{"formula": "K₆CdO₄", "sg": "P6₃mc, no. 186", "case": "temp. 300 K", "xc": "r2SCAN meta-GGA", "frequency ω at which the normalized cumulative κL of 100 nm grains reaches 50% [cm-1]": 41, "frequency ω at which the normalized cumulative κL of 100 nm grains reaches 90% [cm-1]": 130}
{"formula": "BeS", "sg": "P4₂/mnm, no. 136", "xc": "r2SCAN meta-GGA", "rms atomic displacement of beryllium per Cartesian direction at 298 K [Å]": 0.089, "rms atomic displacement of sulfur per Cartesian direction at 298 K [Å]": 0.076}
{"formula": "β-Ga2Se3", "sg": "Cc", "xc": "r2SCAN+SOC", "intrinsic electrical conductivity divided by the relaxation time at 900 K [×10¹⁸ per Ω m s]": 0.00032}
{"formula": "PtS2", "sg": "R-3m", "case": "at 300 K", "xc": "r2SCAN+rVV10", "median speed of heat-carrying phonons along the lowest-κ direction [km s⁻¹]": 1.0, "κ-weighted median phonon lifetime for transport along the least conductive direction [ps]": 84}
{"formula": "Ca₂TiO₄", "sg": "Pnma, no. 62", "case": "conduction-band electrons", "xc": "r2SCAN+SOC", "thermopower at 900 K for a doping level of 1e+18 cm⁻³ [uV/K]": -664, "thermopower at 900 K for a doping level of 1e+19 cm⁻³ [uV/K]": -466, "thermopower at 900 K for a doping level of 1e+20 cm⁻³ [uV/K]": -272, "thermopower at 900 K for a doping level of 1e+21 cm⁻³ [uV/K]": -108}
{"formula": "Ti2Ag", "sg": "I4/mmm", "case": "at 300 K", "xc": "r2SCAN meta-GGA", "median speed of heat-carrying phonons along the lowest-κ direction [km s⁻¹]": 2.4, "κ-weighted median phonon lifetime for transport along the least conductive direction [ps]": 11}
{"formula": "SnSe₂", "sg": "Fd3̄m, no. 227", "xc": "r2SCAN+rVV10", "ΔEf [eV per atom]": -0.44, "observed": "SnSe2 (P-3m1): formation enthalpy -124.7 kJ/mol (298 K)"}
{"formula": "RbBi₃S₅", "sg": "Pnma, no. 62", "xc": "r2SCAN+rVV10", "remark": "without LO-TO splitting", "highest Γ-point phonon frequency [cm-1]": 316}
{"formula": "ZB GaAs", "case": "p-type carriers", "xc": "r2SCAN+SOC", "remark": "The undoped crystal's own electrons and holes change the coefficient by 10 μV/K or more up to 10¹⁸ per cm³ at 900 K, and the second set's often at heavier doping and lower temperature too. Those values hang on the gap, and on giving electrons and holes the same relaxation time. r2SCAN usually makes a gap too narrow. HSE06 gives these bands a gap of 1.26 eV", "thermopower at 900 K for a doping level of 1e+18 cm⁻³ [uV/K]": 596, "thermopower at 900 K for a doping level of 1e+19 cm⁻³ [uV/K]": 425, "thermopower at 900 K for a doping level of 1e+20 cm⁻³ [uV/K]": 241, "thermopower at 900 K for a doping level of 1e+21 cm⁻³ [uV/K]": 105}
{"formula": "MgBeS₂", "sg": "I4̄2d, no. 122", "case": "p-type carriers", "xc": "r2SCAN+SOC", "(PF/τ)_max (300 K, abs(S) ≥ 100 μV/K) [×10¹⁰ W/(m K² s)]": 19}
{"formula": "(H₃O)In(HPO₃)₂", "sg": "P6₃mc, no. 186", "xc": "r2SCAN+rVV10", "volume [Å^3/atom]": 10.8, "observed": "volume 11.31 Å³/atom (293 K, diffraction)"}
{"formula": "ZnNi₂IrO₆", "sg": "R3, no. 146", "xc": "r2SCAN+U", "remark": "without LO-TO splitting", "highest Γ-point phonon frequency [cm-1]": 687}
{"formula": "MgCoGaO4", "sg": "P4122", "xc": "r2SCAN+U", "lattice vibrational free energy at 50 K [meV/atom]": 81, "lattice vibrational free energy at 100 K [meV/atom]": 80, "lattice vibrational free energy at 200 K [meV/atom]": 75, "lattice vibrational free energy at 298 K [meV/atom]": 65, "lattice vibrational free energy at 600 K [meV/atom]": -2, "lattice vibrational free energy at 1000 K [meV/atom]": -143}
{"formula": "Ba₂SrBN₃", "sg": "P4/mmm, no. 123", "xc": "r2SCAN meta-GGA", "remark": "has imaginary modes", "most negative phonon frequency [cm-1]": -126, "high-frequency edge of the phonon DOS [cm-1]": 1713, "maximum ωLO(Γ) [cm-1]": 1711}
{"formula": "Ca₂CdSb₂", "sg": "Pnma, no. 62", "case": "temp. 300 K", "xc": "r2SCAN+rVV10", "frequency ω at which the normalized cumulative κL reaches 50% [cm-1]": 36, "frequency ω at which the normalized cumulative κL reaches 90% [cm-1]": 173}
{"formula": "LiBrO₄·H₂O", "sg": "C2/c, no. 15", "xc": "r2SCAN meta-GGA", "remark": "without LO-TO splitting", "highest Γ-point phonon frequency [cm-1]": 3664}